- Zn2HgS2Se (Cm): PBEsol+D3(BJ) (remark: without LO-TO splitting) highest zone-center phonon frequency 359 cm-1
- orthorhombic lanthanum scandate: DFT (LDA) formation energy -3.87 eV/atom
- TaWMo2Se8 (Cm), +2.25% uniaxial strain along [010]: GFN1-xTB (tight binding) volume 19.4 Å³/atom
- TaNbIr2 (P4/mmm): optB88-vdW density of states within about 0.2 eV of the Fermi level 0.793 states/eV per atom
- tetragonal tin carbide (I-4m2, No. 119): DFT-PBE (remark: doubtful) density of states within about 0.2 eV of the Fermi level 0.172 states/eV per atom
- trigonal PdK2C2 (P-3m1, No. 164): DFT-PBEsol lattice constant a 5.062 Å, lattice constant c 5.233 Å, density 2.983 g/cm³, mean distance to the nearest neighbour 2.092 Å; vs experimental value: a = 5.109 Å (295 K, synchrotron powder diffraction)
- tetragonal Sn2STe (P4/mmm, No. 123): DFT (LDA) theoretical band gap 0.00 eV
- tetragonal hafnium germanate (P-4m2, No. 115), same cell size and shape as HfTiO4: DFT-PBEsol mean distance to the nearest neighbour 1.969 Å, mean distance from the Ge site to its 4 nearest neighbours 1.945 Å